DFT results

r2SCAN meta-GGA run on rhombohedral TaNb₂VTe₈ (R3m) finished: formation energy per atom = -0.5 eV atom⁻¹
HSE06 hybrid DFT run on hexagonal Ba₃Ta₆Si₄O₂₆ (P6̄2m) finished: formation energy per atom = -3.1 eV atom⁻¹
r²SCAN+rVV10 run on monoclinic Mg₄ZnO₅ (C2/m) finished: formation energy per atom = -2.7 eV atom⁻¹
r²SCANh run on trigonal In₂TeO₆ (P321) finished: formation energy per atom = -1.6 eV atom⁻¹
r2SCAN meta-GGA run on Mg2VRh5B2 (P4/mbm) finished: formation energy per atom = -0.6 eV atom⁻¹
HSE06 hybrid DFT run on Ba2ZnAs2 (Ibam) finished: formation energy per atom = -1.1 eV atom⁻¹
HSE06 hybrid DFT run on orthorhombic MgTa₂O₆ (Pbcn) finished: formation energy per atom = -3.0 eV atom⁻¹
r2SCAN meta-GGA run on orthorhombic ZrRuCu (Cmcm) finished: formation energy per atom = -0.3 eV atom⁻¹
r²SCAN+U run on monoclinic Ni₅O₆ (C2/m) finished: formation energy per atom = -1.1 eV atom⁻¹
r²SCAN+rVV10 run on tetragonal AgAlCl₄ (I4̄) finished: formation energy per atom = -1.4 eV atom⁻¹
r2SCAN meta-GGA run on rhombohedral MgTi(BO₃)₂ (R3̄) finished: formation energy per atom = -2.9 eV atom⁻¹
r2SCAN meta-GGA run on tetragonal ScHfTi₂Sb₂ (I4mm) finished: formation energy per atom = -0.7 eV atom⁻¹
r2SCAN meta-GGA run on tetragonal RbMg₄Bi₃ (P4/mmm) finished: formation energy per atom = -0.5 eV atom⁻¹
r2SCAN meta-GGA run on rhombohedral ScVNi₂Sn₂ (R3m) finished: formation energy per atom = -0.5 eV atom⁻¹
r²SCAN+rVV10 run on cubic Rb₂LiScCl₆ (Fm3̄m) finished: formation energy per atom = -2.4 eV atom⁻¹
r²SCAN+rVV10 run on rock-salt LaAs (Fm-3m) finished: formation energy per atom = -1.8 eV atom⁻¹; vs experiment: formation enthalpy = -73 kcal/mol (NaCl structure)
r²SCAN+rVV10 run on orthorhombic BaIBr (Pnma) finished: formation energy per atom = -2.4 eV atom⁻¹
HSE06 hybrid DFT run on rhombohedral ErSiO (R3̄m) finished: formation energy per atom = -2.3 eV atom⁻¹
r²SCAN+rVV10 run on orthorhombic Ba₅Bi₃O₁₁ (Amm2) finished: formation energy per atom = -2.2 eV atom⁻¹
HSE06 hybrid DFT run on trigonal BaZrTeO₆ (P3̄1c) finished: formation energy per atom = -2.4 eV atom⁻¹
r²SCAN+rVV10 run on orthorhombic Hg₂ZnSe₂S (Cmc2₁) finished: formation energy per atom = -0.4 eV atom⁻¹
r2SCAN meta-GGA run on monoclinic Hf₂O(AsO₄)₂ (C2/m) finished: formation energy per atom = -2.5 eV atom⁻¹
r2SCAN meta-GGA run on half-Heusler TiNiSb finished: formation energy per atom = -0.6 eV atom⁻¹
r2SCAN meta-GGA run on monoclinic Sc₅Sb₄S (C2/m) finished: formation energy per atom = -1.3 eV atom⁻¹
r2SCAN meta-GGA run on tetragonal MgAl₂GeN₄ (I4̄2m) finished: formation energy per atom = -1.1 eV atom⁻¹
HSE06 hybrid DFT run on zinc-blende CoO (F-43m) finished: formation energy per atom = -1.5 eV atom⁻¹; vs experiment: CoO (Fm-3m): formation enthalpy = -237.9 kJ/mol
r²SCAN+rVV10 run on tetragonal Mg₂SnGeAs₄ (I4̄) finished: formation energy per atom = -0.4 eV atom⁻¹
r²SCAN+U run on orthorhombic SrNd₃Ni₂O₈ (Amm2) finished: formation energy per atom = -2.8 eV atom⁻¹
r2SCAN meta-GGA run on monoclinic Sc₂Mo (C2/m) finished: formation energy per atom = 0.2 eV atom⁻¹
HSE06 hybrid DFT run on tetragonal AgMg₂GaTe₄ (I4̄2m) finished: formation energy per atom = -0.7 eV atom⁻¹
r2SCAN meta-GGA run on orthorhombic ZnAlON (Pmc2₁) finished: formation energy per atom = -1.6 eV atom⁻¹
r2SCAN meta-GGA run on monoclinic VW₂Mo₂ (C2/m) finished: formation energy per atom = -0.1 eV atom⁻¹